C50H48N6O2 (P-1): theory against experiment

Volume
- calculated, rVV10: 9.377 Å³/atom
- lab: 9.68 Å³/atom (100 K, diffraction)